Calculated properties

RhNi3Si2 in Pmc21, (010) surface, 13.8 Å film by r2SCAN -> γ_surf 2.26 J/m2
MnAg3S4 in I-42m, (100) surface, 5.6 Å film by HSE06 -> highest spin moment of any atom 3.095 Bohr magnetons
BaLaAgS₃ in P2₁/m, (010)-oriented surface, 8.5 Å film by vdW-DF2 -> ionization energy 5.03 eV
Ag₃RhPt₅ in Fmm2 by PBEsol -> density of states N(E) averaged over approximately E_F ± 0.4 eV 1.205 states/eV per atom, VRH shear modulus G 67.61 GPa, isotropic Young's modulus in the Voigt–Reuss–Hill (VRH) scheme 183.7 GPa, highest Gamma-point phonon wavenumber of the calculated cell 197.4 cm⁻¹, alloy formation enthalpy from the I4/mmm parent compounds Rh₄Pt₅ and Ag₄Pt₅ 52.87 meV per atom, polycrystalline Poisson's ratio ν (Hill average) 0.359
pyrochlore Sc2Si2O7 in Fd-3m by rigid-ion Morse (force field) -> volume 9.7 A^3/atom [measured: Sc2Si2O7 (C2/m): volume 11.47 Å³/atom (diffraction)]
RbScTl₂I₆ in R3, neutral I monovacancy (site 2 of 2), 30-atom cell by HLE17 -> net spin magnetic moment per cell 1 Bohr magnetons, highest spin moment of any atom 0.562 Bohr magnetons
Zr₅Se₄ in I4/m, (110)-oriented surface, 14.6 Å film by r2SCAN -> computed electronic band gap 0.00 eV
In₇P₆Sb in P1, neutral P monovacancy (site 1 of 6), 28-atom cell by r2SCAN -> average outward breathing displacement of the defect's nearest neighbours -0.258 angstrom, max. displacement of host atoms 0.405 angstrom
HfVN₂ in P4/mmm by WC -> density of states N(E) averaged over approximately E_F ± 0.4 eV 0.777 states/eV per atom
SnWS₃Se in C2/m by rev-vdW-DF2 -> formation energy from the elements -0.38 eV atom⁻¹
CoCu₅Al₄ in C2/m by r2SCAN -> volume 13.4 A^3/atom
Pd₈InAl₂ in C2/m, (100)-oriented surface, 6.4 Å film by PET-OMat-S (machine-learned potential) -> γ_surf 1.55 J/m2
MgSc2Zn in P4mm by LDA -> density of states N(E) averaged over approximately E_F ± 0.4 eV 1.004 states/eV per atom
Al₇P₅As₂ in R3m, neutral As monovacancy (site 2 of 2), 56-atom cell by PBEsol (remark: doubtful: the moment doesn't fit the electron count, so bands are partly filled on this k-mesh) -> net spin magnetic moment per cell 0.778 Bohr magnetons, highest spin moment of any atom 0.071 Bohr magnetons
BaMnRhP₂ in I-4m2 by MACE-MPA-0 (machine-learned potential) -> volume 19.9 A^3/atom
Y₄CSeS₂ in P2/m, substitutional I impurity at the S site (site 2 of 2), 1 in 8 by r2SCAN+SOC -> density of states N(E) averaged over approximately E_F ± 0.4 eV 0.290 states/eV per atom
V₂WSi₂ in P4/mbm by PET-OMAD-S (machine-learned potential) -> formation energy from the elements -0.45 eV atom⁻¹
Sc₃Ge₂ in R-3, neutral Sc monovacancy (13-fold site), 30-atom cell by PBEsol -> density of states N(E) averaged over approximately E_F ± 0.4 eV 0.726 states/eV per atom
TaMo₃Se₇Te in P1 by r2SCAN+D3(BJ) -> density of states N(E) averaged over approximately E_F ± 0.4 eV 0.331 states/eV per atom
K4InCl5 in I4/m by PBEsol -> volume 30.6 A^3/atom
YAgPd₆O₈ in Pm-3, neutral Pd monovacancy, 32-atom cell by r2SCAN -> computed highest occupied to lowest unoccupied eigenvalue gap 0.000 eV
V₄SnC₂Se in P-6m2 by PBEsol -> formation energy from the elements -0.55 eV atom⁻¹
RbHgTlCl₆ in P312, (11-20)-oriented surface, 3.4 Å film by PBEsol -> mean distance to the closest neighbouring atom 2.511 angstrom, vertical distance between the film's topmost and bottommost nuclei 3.379 angstrom, smallest interatomic separation 2.324 angstrom
InSeO3F in P-1, (100) surface, 8.2 Å film by TASK -> ionization energy 7.87 eV
Hg₂Zn₂STe₃ in Cm, (010)-oriented surface, 6.5 Å film by HSE06 -> γ_surf 0.16 J/m2
Cu3GaAl2Se6 in C2, As substituting for Se (site 4 of 6), 1 in 12 by r2SCAN+D3(BJ)-ATM -> substitutional energy 1.38 eV
BeHgGeSe₄ in I-4, neutral Hg monovacancy, 35-atom cell by PBEsol (remark: doubtful: the moment doesn't fit the electron count, so bands are partly filled on this k-mesh) -> computed largest E_g near the Fermi energy 0.917 eV, computed highest occupied to lowest unoccupied eigenvalue gap 0.000 eV
Ir₃Ni in I4/mmm by r2SCAN -> volume 13.4 A^3/atom
SrMgS2O8 in R-3, neutral O vacancy (4-fold site), 48-atom cell, from the pure elements by r2SCAN -> formation energy 3.14 eV
Mg₃La₄Y in P4/mmm, substitutional Sr impurity at the Y site, 1 in 4 by AM05 (remark: doubtful: it includes the strain energy of another functional's geometry) -> substitutional energy 0.34 eV
Fe₂B in I4/mcm, substitutional Ga impurity at the B site, 25% Ga by r2SCAN -> density of states N(E) averaged over approximately E_F ± 0.4 eV 0.464 states/eV per atom, spin polarization ratio near the Fermi energy -45.43 %, net spin magnetic moment per cell 18.76 Bohr magnetons, highest spin moment of any atom 2.500 Bohr magnetons
TiNbAlN in P-6m2 by SevenNet-l3i5 (machine-learned potential) -> volume 14.0 A^3/atom